Calculated properties

## rhombohedral Y6MoO12 (space group #148), -3% strain applied along the [11-20] axis
GGA-PBEsol results
remark: without LO-TO splitting
highest zone-center phonon: 754 cm-1

## trigonal Hf2PtSSe5 (space group #156), under 4 GPa pressure
r2SCAN+rVV10 results
remark: without LO-TO splitting
highest zone-center phonon: 333 cm-1

## tetragonal Sc2HfCu (space group #123), under uniaxial strain of +1% in the [001] direction, other dimensions fixed
BEEF-vdW results
remark: without LO-TO splitting
highest zone-center phonon: 176 cm-1

## monoclinic tungsten diarsenide (space group #12), biaxially strained by -1.2% in the (010) plane
r2SCAN meta-GGA results
remark: without LO-TO splitting
highest zone-center phonon: 305 cm-1

## K3SbTe3 (space group R3m)
r2SCAN meta-GGA results
remark: without LO-TO splitting
highest zone-center phonon: 170 cm-1

## monoclinic PtAu2 (space group #12), +2.4% strain applied along the [100] axis
GGA-PBEsol results
remark: without LO-TO splitting
highest zone-center phonon: 163 cm-1

## rhombohedral Hg2Zn4S5Se (space group #160), biaxially strained by +2% in the (0001) plane
GGA-PBEsol results
remark: without LO-TO splitting
highest zone-center phonon: 325 cm-1

## AgCo7 (space group P4/mmm)
r2SCAN meta-GGA results
remark: without LO-TO splitting
highest zone-center phonon: 279 cm-1

## ZrTiWSi6 (space group P2)
GGA-PBEsol results
remark: without LO-TO splitting
highest zone-center phonon: 411 cm-1

## tetragonal W3MoSi8 (space group #123)
GGA-PBEsol results
remark: without LO-TO splitting
highest zone-center phonon: 448 cm-1

## ScSnTe (space group P4/nmm), +1% biaxial strain in the (001) plane, other dimensions held
DFT-LDA results
remark: without LO-TO splitting
highest zone-center phonon: 197 cm-1

## Al5P4As (space group I-4), at 0.5 GPa
r2SCAN meta-GGA results
remark: without LO-TO splitting
highest zone-center phonon: 440 cm-1

## tetragonal Sc3Ir2Cu (space group #123)
PET-OMAD-S (machine-learned potential) results
remark: without LO-TO splitting
highest zone-center phonon: 299 cm-1

## hexagonal La2PtPdP2 (space group #187), +2% biaxial strain parallel to (0001), zero out-of-plane strain
PET-OMat-S (machine-learned potential) results
remark: without LO-TO splitting
highest zone-center phonon: 228 cm-1

## orthorhombic Sr2CdAsSb (space group #36), biaxially strained by +0.5% in the (010) plane
r2SCAN meta-GGA results
remark: without LO-TO splitting
highest zone-center phonon: 165 cm-1

## rhombohedral CuTaO3 (space group #167)
SevenNet-l3i5+D3(BJ) (machine-learned potential) results
remark: without LO-TO splitting
highest zone-center phonon: 806 cm-1

## orthorhombic TiWCoCu (space group #47), +1% strain applied along the [001] axis
HSE06 hybrid DFT results
remark: without LO-TO splitting
highest zone-center phonon: 344 cm-1

## Mg2Pd (space group I4/mmm), on the lattice of Ti2Pd
HSE06 hybrid DFT results
remark: without LO-TO splitting
highest zone-center phonon: 347 cm-1

## tetragonal BeCdO2 (space group #122), under 12 GPa pressure
r2SCAN meta-GGA results
remark: without LO-TO splitting
highest zone-center phonon: 794 cm-1

## MgRhZnGa (space group F-43m)
HSE12s results
remark: without LO-TO splitting
highest zone-center phonon: 292 cm-1

## stannite copper manganese tin selenide, biaxially strained by +2% in the (001) plane
CHGNet 0.3.0 (machine-learned potential) results
remark: without LO-TO splitting
highest zone-center phonon: 171 cm-1

## monoclinic MgCd2BeSSe3 (space group #6)
r2SCAN meta-GGA results
remark: without LO-TO splitting
highest zone-center phonon: 437 cm-1

## Hf4PtPd (space group P4/mmm), +1.2% uniaxial strain along [001]
PET-OMAD-S (machine-learned potential) results
remark: without LO-TO splitting
highest zone-center phonon: 168 cm-1

## cubic Ta3Pd (space group #223)
HSE06 hybrid DFT results
remark: without LO-TO splitting
highest zone-center phonon: 267 cm-1

## orthorhombic BaCdF4 (space group #63)
r2SCAN meta-GGA results
remark: without LO-TO splitting
highest zone-center phonon: 534 cm-1

## tetragonal NbRuAl2 (space group #123)
HSE06 hybrid DFT results
remark: without LO-TO splitting
highest zone-center phonon: 402 cm-1

## orthorhombic ZrSn3O8 (space group #47)
r2SCAN meta-GGA results
remark: without LO-TO splitting
highest zone-center phonon: 777 cm-1

## rhombohedral PbBrI (space group #166), under 1 GPa pressure
SevenNet-0+D3(BJ) (machine-learned potential) results
remark: without LO-TO splitting
highest zone-center phonon: 124 cm-1

## NO2 (space group Im-3), at 4 GPa
HSE06+D3 results
remark: without LO-TO splitting
highest zone-center phonon: 1956 cm-1
experimental value: NO2 (Im-3) at ambient pressure: highest zone-centre phonon 1724 cm⁻¹ (Raman)

## L12 titanium trialuminide, -0.5% strain applied along the [110] axis
HSE12s results
remark: without LO-TO splitting
highest zone-center phonon: 361 cm-1

## cubic gallium niobate (space group #216)
N12 results
remark: without LO-TO splitting
highest zone-center phonon: 1017 cm-1

## hexagonal rhenium ditelluride (space group #194)
optB88-vdW results
remark: without LO-TO splitting
highest zone-center phonon: 214 cm-1